Benchmark for C10H4N2S6 (P-1)

Volume. Calculations give 13.81 Å³/atom with r2SCAN+rVV10. In the lab it is 14.64 Å³/atom (295 K, diffraction).